Calculated properties

At the PBEsol level, a 2D form of niobium(IV) selenide (NbSe2) (uniaxial strain of +1.5% in the sheet plane, transverse to the shortest primitive vector, no Poisson relaxation) shows a calculated bandgap energy of 0.00 eV.
At the LDA level, ordered MoS1.5Se0.5 [P2_1/m, monoclinic] (+1.2% isotropic strain within the (001) plane) shows a calculated bandgap energy of 0.64 eV. Experiment gives MoS1.5Se0.5 (alloy, P63/mmc) an optical gap of 1.79 eV (1 layer, photoluminescence).